DFT results

formula	space group	system	theory	remark	result	measured
C3H5N3O8	Cmc21	at 8 GPa	r2SCAN+D3(BJ)	-	volume 7.9 Å³ per atom	C3H5N3O8 (Cmc21) at ambient pressure: volume = 10.48 Å³/atom (293 K, diffraction)
Fe₂GaC	#187	(101̄0) plane strained biaxially by -2%	r2SCAN	doubtful	density of states within about 0.4 eV of the Fermi level 0.469 states/eV per atom; largest spin moment on one atom 1.571 μB; energy relative to the unstrained cell 9.756 meV/atom; mean in-plane stress, positive in tension -7.609 GPa	-
nitronium nitrate (dinitrogen pentoxide)	#194	at p = 2 GPa	r2SCAN+D3(BJ)	doubtful	hole mass (harmonic mean over directions) 2.887 m_e	-
C₆H₁₈N₈O₆S₂	#2	-	rVV10	-	calculated smallest direct gap 2.811 eV	-
NiCo₃Si₈	#65	-	GFN1-xTB (tight binding)	-	volume 13.9 Å³ per atom	-
Ca₂AgPt₃	#166	-	PBEsol	without LO-TO splitting	top optical phonon 240 cm⁻¹	-
selenium	#166	at p = 2 GPa	r2SCAN+D3(BJ)	-	change in volume -6.311 %	-
γ-copper(I) bromide	#216	-	r2SCAN	-	calculated band gap 0.90 eV	band gap = 3.08 eV (direct)
tricalcium aluminate	#139	-	PBEsol	-	hole mass (harmonic mean over directions) 1.011 m_e; shear modulus (Hill average) 74.94 GPa; Young's modulus (Hill average) 191.6 GPa; elastic constant C11 221.3 GPa; elastic constant C12 167.8 GPa	Ca3Al2O6 (Pa-3): Young's modulus = 145 GPa
In₅AlAs₂P₄	#1	(010) plane strained biaxially by -0.5%	r2SCAN	-	hole mass (harmonic mean over directions) 0.220 m_e; energy relative to the unstrained cell 0.478 meV/atom; mean in-plane stress, positive in tension -0.582 GPa	-
BAlPSb	#24	-	PET-OMat-S (machine-learned potential)	-	shear modulus (Hill average) 51.17 GPa; Young's modulus (Hill average) 127.3 GPa; highest zone-centre vibration of the computed cell 573.4 cm⁻¹; energy relative to the P-4m2 order -24.85 meV/atom; Poisson's ratio (Hill average) 0.244; Vickers hardness (empirical estimate) 7.726 GPa	-
NaFeP	#129	-	vdW-DF-cx	-	density of states within about 0.2 eV of the Fermi level 0.430 states/eV per atom; shear modulus (Hill average) 41.71 GPa; Young's modulus (Hill average) 100.8 GPa; elastic constant C11 147.9 GPa; elastic constant C12 45.28 GPa; elastic constant C13 31.60 GPa	-
SrCaAu₂Ga₂	#164	-	HSE06	doubtful: it includes the strain energy of another functional's geometry	energy of formation -0.66 eV per atom	-
CsTaBr6	R-3	-	HSE06	-	calculated smallest direct gap 2.693 eV	-
PdAuCu₃	#15	-	PET-MAD-S 1.6 (machine-learned potential)	-	volume 13.5 Å³ per atom	-
potassium hexafluorobismuthate	#148	-	HSE06	-	elastic constant C33 18.17 GPa; elastic constant C44 5.24 GPa; Poisson's ratio (Hill average) 0.314; longitudinal speed of sound in a polycrystal 2.058 km/s; transverse speed of sound in a polycrystal 1.073 km/s; elastic Debye temperature 139.1 K	-